Mg3Zn3Se5Te (P3m1) | PBEsol | unit-cell parameter a: 4.145 Å | unit-cell parameter c: 20.33 Å | theoretical density: 4.346 g cm⁻³ | mean distance to the closest neighbouring atom: 2.505 Å
CsPbI2Br (Pmmm) | r2SCAN | unit-cell parameter a: 4.621 Å | length of lattice vector b: 5.868 Å | unit-cell parameter c: 8.484 Å | theoretical density: 4.864 g cm⁻³ | mean distance to the closest neighbouring atom: 3.319 Å
AuMn3Nb2 (P63/mmc) | PBEsol | unit-cell parameter a: 4.810 Å | unit-cell parameter c: 8.247 Å | theoretical density: 11.01 g cm⁻³ | mean distance to the closest neighbouring atom: 2.463 Å
B8 AlAs, ε_biax = -2% in the (0001) plane | r2SCAN | unit-cell parameter a: 3.686 Å | unit-cell parameter c: 5.997 Å | theoretical density: 4.796 g cm⁻³ | mean distance to the closest neighbouring atom: 2.603 Å | min. As–1NN distance: 2.603 Å | d_max from As to its first coordination shell: 2.603 Å; vs experimental value: unstrained AlAs (F-43m): density 3.79 g/cm³ (298 K)
Ti2FeAuCo2Al2 (P-4m2), +0.75% biaxial strain in the (001) plane | PBEsol | unit-cell parameter a: 4.040 Å | unit-cell parameter c: 6.406 Å | theoretical density: 8.263 g cm⁻³ | mean distance to the closest neighbouring atom: 2.528 Å | min. Al–1NN distance: 2.524 Å | d_max from Al to its first coordination shell: 2.948 Å
Sn2HfSSe5 (P3m1), under uniaxial strain of +1.5% in the [1-100] direction | HSE06+D3 | unit-cell parameter a: 3.805 Å | unit-cell parameter c: 18.88 Å | theoretical density: 5.966 g cm⁻³ | mean distance to the closest neighbouring atom: 2.655 Å | min. Se–1NN distance: 2.678 Å | d_max from Se to its first coordination shell: 2.707 Å
Mg3N2 (P-3m1), ε_biax = -3% in the (11-20) plane | HSE06 | unit-cell parameter a: 3.355 Å | unit-cell parameter c: 5.475 Å | theoretical density: 3.061 g cm⁻³ | mean distance to the closest neighbouring atom: 2.084 Å | min. Mg–1NN distance: 2.031 Å | d_max from Mg to its first coordination shell: 2.413 Å; vs experimental value: unstrained Mg3N2 (cubic, Ia-3): density 2.71 g/cm³ (298 K)
Co7Cr (P-6m2) | PBEsol (remark: doubtful) | unit-cell parameter a: 4.920 Å | unit-cell parameter c: 3.922 Å | theoretical density: 9.382 g cm⁻³ | mean distance to the closest neighbouring atom: 2.420 Å
La5P4Sb (C2/m), ε_biax = +0.5% in the (001) plane | PBEsol | unit-cell parameter a: 14.32 Å | length of lattice vector b: 4.298 Å | unit-cell parameter c: 10.52 Å | theoretical density: 5.550 g cm⁻³ | mean distance to the closest neighbouring atom: 2.983 Å | min. Sb–1NN distance: 3.138 Å
Co3Y (R-3m), under uniaxial strain of +0.8% in the [0001] direction | PBEsol | unit-cell parameter a: 4.888 Å | unit-cell parameter c: 24.23 Å | theoretical density: 7.917 g cm⁻³ | mean distance to the closest neighbouring atom: 2.517 Å | min. Co–1NN distance: 2.402 Å | d_max from Co to its first coordination shell: 2.512 Å; vs experimental value: unstrained Co3Y (R-3m): a = 5.02, c = 24.4 Å (diffraction)
CdSn5Te6 (C2/m) | r2SCAN | unit-cell parameter a: 7.737 Å | length of lattice vector b: 13.41 Å | unit-cell parameter c: 7.745 Å | theoretical density: 6.448 g cm⁻³ | mean distance to the closest neighbouring atom: 3.124 Å | β (conventional cell): 109.4 degrees
TiAl2MnO6 (R3), ε_biax = -0.5% in the (0001) plane | HSE06 (remark: not the ground state) | unit-cell parameter a: 4.944 Å | unit-cell parameter c: 13.34 Å | theoretical density: 4.458 g cm⁻³ | mean distance to the closest neighbouring atom: 1.893 Å | min. O–1NN distance: 1.844 Å | d_max from O to its first coordination shell: 2.306 Å
CoBi2CrO6 (P-1) | PBE+U | unit-cell parameter a: 5.518 Å | length of lattice vector b: 5.615 Å | unit-cell parameter c: 9.659 Å
Ga5AlCu2La2 (Amm2) | r2SCAN | unit-cell parameter a: 6.074 Å | length of lattice vector b: 6.070 Å | unit-cell parameter c: 10.39 Å | theoretical density: 6.766 g cm⁻³ | mean distance to the closest neighbouring atom: 2.588 Å | min. Al–1NN distance: 2.421 Å
TaAs2 (C2/m), under uniaxial strain of +3% in the [010] direction | r2SCAN | unit-cell parameter a: 9.339 Å | length of lattice vector b: 3.525 Å | unit-cell parameter c: 7.766 Å | theoretical density: 9.942 g cm⁻³ | mean distance to the closest neighbouring atom: 2.611 Å | min. Ta–1NN distance: 2.672 Å; vs experimental value: TaAs2 (C2/m): a = 9.35, b = 3.388, c = 7.76 Å (on the paper's own axes); unstrained TaAs2 (NbAs2 type, C2/m): density 10.34 g/cm³ (X-ray density, X-ray diffraction)
Ag2Te2S (C2/m) | r2SCAN | unit-cell parameter a: 17.36 Å | length of lattice vector b: 4.324 Å | unit-cell parameter c: 7.279 Å | theoretical density: 6.115 g cm⁻³ | mean distance to the closest neighbouring atom: 2.561 Å | β (conventional cell): 90.92 degrees
Al3GaN2As2 (Cm) | r2SCAN | unit-cell parameter a: 12.95 Å | length of lattice vector b: 3.555 Å | unit-cell parameter c: 6.136 Å | theoretical density: 4.346 g cm⁻³ | mean distance to the closest neighbouring atom: 2.077 Å | β (conventional cell): 117.3 degrees
Zn6La2SiGe (Amm2) | r2SCAN | unit-cell parameter a: 5.958 Å | length of lattice vector b: 5.966 Å | unit-cell parameter c: 10.70 Å | theoretical density: 6.734 g cm⁻³ | mean distance to the closest neighbouring atom: 2.634 Å
Ni3Pd3InSn (Pm), -1% biaxial strain in the (010) plane | r2SCAN | unit-cell parameter a: 5.435 Å | length of lattice vector b: 4.431 Å | unit-cell parameter c: 5.459 Å | theoretical density: 10.60 g cm⁻³ | mean distance to the closest neighbouring atom: 2.634 Å | min. In–1NN distance: 2.660 Å
NiZrGe (Pnma), under uniaxial strain of +1% in the [100] direction | r2SCAN | unit-cell parameter a: 6.625 Å | length of lattice vector b: 3.867 Å | unit-cell parameter c: 7.316 Å | theoretical density: 7.887 g cm⁻³ | mean distance to the closest neighbouring atom: 2.521 Å | min. Ni–1NN distance: 2.403 Å; vs experimental value: NiZrGe (Pnma): a = 6.553, b = 3.883, c = 7.36 Å (quoted from experiment, on the paper's own axes)
Ti2I5Br (Amm2), ε_biax = +1% in the (001) plane | HSE06+D3 | unit-cell parameter a: 6.405 Å | length of lattice vector b: 12.90 Å | unit-cell parameter c: 7.146 Å | theoretical density: 4.555 g cm⁻³ | mean distance to the closest neighbouring atom: 2.686 Å | min. Br–1NN distance: 2.516 Å
Ti4MnSe8 (C2/m) | PBEsol | unit-cell parameter a: 11.86 Å | length of lattice vector b: 7.031 Å | unit-cell parameter c: 8.458 Å | theoretical density: 5.757 g cm⁻³ | mean distance to the closest neighbouring atom: 2.510 Å | β (conventional cell): 134.1 degrees
Sc2Y2O (P4/mmm), 4 GPa | r2SCAN | unit-cell parameter a: 4.963 Å | unit-cell parameter c: 4.222 Å | theoretical density: 4.531 g cm⁻³ | mean distance to the closest neighbouring atom: 2.488 Å | min. O–1NN distance: 2.111 Å | d_max from O to its first coordination shell: 2.111 Å
ZnSe (P63mc), initial space group P63mc, form 1 | r2SCAN | unit-cell parameter a: 4.005 Å | unit-cell parameter c: 32.74 Å | theoretical density: 5.272 g cm⁻³ | mean distance to the closest neighbouring atom: 2.453 Å | shortest Zn–X distance (X any atom): 2.452 Å; vs experimental value: ZnSe (F-43m): density 5.3 g/cm³ (polycrystal, hot-pressed)
Mn2Au10AlIn (I4/mmm), no spin | PBEsol | unit-cell parameter a: 5.593 Å | unit-cell parameter c: 15.77 Å | theoretical density: 14.95 g cm⁻³ | mean distance to the closest neighbouring atom: 2.749 Å
SnPdTeSe3 (P21) | r2SCAN | unit-cell parameter a: 6.579 Å | length of lattice vector b: 6.156 Å | unit-cell parameter c: 7.919 Å | theoretical density: 6.108 g cm⁻³ | mean distance to the closest neighbouring atom: 2.547 Å | β (conventional cell): 91.07 degrees
Fe2CrCSn (P4/mmm), ε_biax = -2% in the (001) plane | PBEsol | unit-cell parameter a: 3.758 Å | unit-cell parameter c: 3.910 Å | theoretical density: 8.852 g cm⁻³ | mean distance to the closest neighbouring atom: 2.050 Å | min. Cr–1NN distance: 1.955 Å | d_max from Cr to its first coordination shell: 1.955 Å
InGaO3 (R3m) | r2SCAN | unit-cell parameter a: 3.337 Å | unit-cell parameter c: 18.95 Å | theoretical density: 6.342 g cm⁻³ | mean distance to the closest neighbouring atom: 2.036 Å
C7H6ClNO4S (P-1), -1.5% uniaxial strain along [001] | rVV10 (remark: doubtful: the cell may not be fully relaxed) | unit-cell parameter a: 6.978 Å | length of lattice vector b: 8.125 Å | theoretical density: 1.820 g cm⁻³ | mean transverse strain ε_trans: 0.493 %; vs experimental value: C7H6ClNO4S (P-1): a = 6.975, b = 8.231, c = 8.789 Å (298 K, on the paper's own axes)
HfCrNb2C4 (C2/m), no spin | PBEsol | unit-cell parameter a: 10.27 Å | length of lattice vector b: 3.116 Å | unit-cell parameter c: 5.395 Å | theoretical density: 9.059 g cm⁻³ | mean distance to the closest neighbouring atom: 2.161 Å
LaLi3Al2 (P6/mmm) | r2SCAN | unit-cell parameter a: 5.559 Å | unit-cell parameter c: 4.777 Å | theoretical density: 2.776 g cm⁻³ | mean distance to the closest neighbouring atom: 2.884 Å | min. Al–1NN distance: 2.878 Å | d_max from Al to its first coordination shell: 3.209 Å
HfMgN2 (P3m1), ε_biax = -1% in the (11-20) plane | HSE06 | unit-cell parameter a: 3.230 Å | unit-cell parameter c: 5.375 Å | theoretical density: 7.831 g cm⁻³ | mean distance to the closest neighbouring atom: 2.056 Å | min. Mg–1NN distance: 1.995 Å | d_max from Mg to its first coordination shell: 2.147 Å